Calculated properties

At the MS-PBEl level, Al₅Ir₆Li in Cmmm, orthorhombic shows a density of states within about 0.4 eV of the Fermi level of 0.205 states/eV per atom. At the LDA (VWN) level, Ni5CdP in P4/mmm shows a density of states within about 0.2 eV of the Fermi level of 0.801 states/eV per atom. At the DFT-PBEsol level, As₃Be₄Rb in P4/mmm, tetragonal (remark: doubtful) shows a mean electronic relative permittivity of 9.218 and a long-wavelength refractive index (mean over directions) of 3.036. At the GFN1-xTB (tight binding) level, CGe₇ in P-43m, cubic shows a lowest optical phonon at the zone centre (negative if imaginary) of 70.13 cm⁻¹. According to LMBJ, ordered Mg₀.₈₇₅Zn₀.₁₂₅O in R-3m, rhombohedral has a hole mass (harmonic mean over directions) of 2.012 m_e. According to SOGGA11, AlMo₅Nb₆ in Immm, orthorhombic has a calculated band gap of 0.00 eV. According to DFT-PBEsol, Ca₂FeHfO₆ in Fm-3m, cubic (remark: without LO-TO splitting) has a highest zone-center phonon frequency of 887 cm⁻¹. At the PBEsol+D3(BJ) level, Cd₂GeP₄Sn in P1, triclinic (remark: doubtful: it includes the strain energy of another functional's geometry) shows an energy relative to the I-4 order of 47.98 meV/atom. According to DFT-r2SCAN, Cr₂N₅TiW₂ in P3m1, trigonal (+2% biaxial strain parallel to (0001)) has a density of states within about 0.2 eV of the Fermi level of 0.439 states/eV per atom, a spin polarisation near the Fermi level of 68.90 % and a largest spin moment on one atom of 1.872 μB. According to PET-OMAD-S (machine-learned potential), Al₂AsGa₂Sb₃ in Fmm2, orthorhombic (ordered, space group Aem2) has a formation energy of -0.17 eV per atom. At the BLYP level, Cd₃Pt in I4/mmm, tetragonal shows a formation energy of -0.15 eV per atom. According to DFT-r2SCAN, ordered W₀.₇₅Mo₀.₂₅O₃ in I4mm, tetragonal has a lattice constant a of 7.511 Å, a lattice constant c of 7.963 Å and a density of 6.206 g/cm³. According to DFT-PBEsol, SrPd4O8 in R-3m (-3% biaxial strain in the (0001) plane) has a calculated band gap of 0.00 eV. At the RPA@PBEsol level, Rh₄RuSi₅ in Cmmm, orthorhombic (remark: doubtful: it includes the strain energy of another functional's geometry) shows a formation energy of -0.49 eV per atom. At the DFT-r2SCAN level, Bi₂CaO₆Zr in R3, rhombohedral shows a mean electron effective mass of 0.93 electron masses. According to DFT-PBEsol, Ba₅Cd₅Zn in Amm2, orthorhombic (+1% biaxial strain parallel to (001)) has a density of states within about 0.4 eV of the Fermi level of 0.875 states/eV per atom, an energy relative to the unstrained cell of 0.771 meV/atom and a mean in-plane stress, positive in tension of 0.409 GPa. At the DFT-r2SCAN level, AgCo₂Ni₅ in P2, monoclinic shows a density of states within about 0.2 eV of the Fermi level of 0.952 states/eV per atom, a spin polarisation near the Fermi level of -71.59 % and a largest spin moment on one atom of 2.007 μB. At the DFT-PBEsol level, AuCsHgSe₂ in Cmme, orthorhombic (remark: without LO-TO splitting) shows a highest zone-center phonon frequency of 235 cm⁻¹. According to r2SCAN+D3(BJ), SnAu2H8 in P-1 (-0.8% uniaxial strain along [100]) has a lattice constant a of 4.552 Å, a lattice constant b of 4.966 Å, a lattice constant c of 6.116 Å, a density of 7.090 g/cm³, a mean distance to the nearest neighbour of 1.733 Å and a shortest distance from Au to its first shell of neighbours of 1.700 Å. According to MS2, cadmium monoxide (CdO) in Fm-3m, cubic has a volume of 13.1 Å³ per atom. In experiments on it, the volume is 12.94 Å³/atom (diffraction). According to DFT-HSE06, Cs4In4As3P in P1 (remark: doubtful) has a hole mass (harmonic mean over directions) of 1.310 m_e. According to DFT-PBEsol, double perovskite La₂NiO₆Pt (nonmagnetic calculation) has an energy relative to the ferromagnetic start of 417.0 meV per Ni atom. According to PET-OMat-S (machine-learned potential), Co₈NbTaW₂ in P3m1, trigonal has a shear modulus (Hill average) of 98.98 GPa, a Young's modulus (Hill average) of 258.6 GPa, an elastic constant C11 of 387.3 GPa, an elastic constant C12 of 148.8 GPa, an elastic constant C13 of 141.5 GPa and an elastic constant C33 of 363.8 GPa. According to DFT-HSE06, NaLi2AcP2 in P-3m1 has a volume of 20.1 Å³ per atom.